MnFeTi$_{2}$O$_{6}$ (R3, no. 146), (01-15) face; r2SCAN; surface formation energy: 1.2 J/m^2
GaSb$_{3}$O$_{6}$ (P2$_{1}$, no. 4); r2SCAN+rVV10; formation enthalpy: -1.6 eV/atom
AgGa3 (R-3m), (10-17) surface; r2SCAN; work function φ: 4.3 eV
CuB2O4 (I-42d); HSE06; computed minimum direct band gap: 3.76 eV; vs experimental value: band gap = 4.0 eV (tetragonal, single crystal, optical absorption)
NaSc2PS2 (P-3m1, #164); r2SCAN+rVV10, without spin-orbit coupling, at 300 K; DOS effective mass of electrons m$_{de}$: 1.40 m_e; valence-band DOS effective mass: 1.15 m_e
PrBO$_{3}$ (P2$_{1}$/m, no. 11); HSE06 (remark: 4f moments left out); magnetization M: 0.0 μB/atom
sinoite (Si$_{2}$ON$_{2}$), (110) face; r2SCAN; E$_{vac}$ − E$_{VBM}$: 6.9 eV
Ni$_{3}$PdIn$_{4}$ (P-6m2, no. 187); r2SCAN+rVV10; K$_{0}$: 121 GPa
Sc$_{4}$TiC$_{4}$ (C2/m, no. 12); r2SCAN; formation enthalpy: -0.6 eV/atom
K$_{3}$CuO$_{2}$ (Ibam, no. 72); r2SCAN+U; atomic volume: 20 Å3/atom
GaSn$_{7}$ (P-43m, no. 215), (210) face; r2SCAN; work function φ: 4.4 eV
SrTa$_{3}$O$_{8}$ (Amm2, no. 38); r2SCAN, for the best-conducting or the mean polarisation; photon energy at which the imaginary part of the interband dielectric function reaches 1 (highest-conductivity polarization or polarization average): 4.16 eV; lowest plasmon excitation energy (polarization-averaged or polarized along the best-conducting direction): 1.87 eV
NiAl$_{4}$ (Imma, no. 74); r2SCAN; magnetization M: 0.0 μB/atom
NaBi$_{4}$Mg$_{2}$O$_{4}$F$_{9}$ (I4/mmm, no. 139); HSE06; magnetization M: 0.0 μB/atom
Zn$_{15}$In$_{2}$P$_{12}$ (F222, no. 22); Boltzmann equation in r2SCAN; mean fractional phonon linewidth at T = 300 K from r²SCAN Boltzmann transport calculations: 9.70 %
Mo$_{2}$Tc (P-3m1, no. 164), (20-21) face; r2SCAN+rVV10; work function φ: 4.1 eV
InGaO3 (R-3); r2SCAN; K$_{0}$: 202 GPa
LiBiO$_{2}$ (C2/c, no. 15); r2SCANh; atomic volume: 15 Å3/atom; vs experimental value: LiBiO2 (Ibam): volume = 14.51 Å³/atom (diffraction)
ordered Ge$_{0.5}$Si$_{0.5}$As (R3m, no. 160); r2SCAN+D4; K$_{0}$: 36 GPa
ordered LiW$_{2}$O$_{4}$I$_{1.5}$Br$_{3.5}$ (P-1, no. 2); r2SCAN+rVV10; K$_{0}$: 33 GPa
CdSn$_{2}$I$_{6}$ (R-3, no. 148); r2SCAN+rVV10; formation enthalpy: -0.6 eV/atom
NaInSb2 (P-421m); HSE06; computed minimum direct band gap: 1.24 eV
ScZr$_{4}$N$_{5}$ (I4/m, no. 87); r2SCAN; atomic volume: 12 Å3/atom
MgCo$_{6}$GaGe$_{5}$ (P-6m2, no. 187), double counting: fixed, bands: r2scan, kelvin: 600; r2SCAN+DMFT at 600 K with a fixed double counting, paramagnetic, with an assumed rate for phonons (remark: with mostly assumed scattering); DMFT resistivity at 600 K: 48 μΩ cm; thermopower at 600 K from DMFT: -35 μV K⁻¹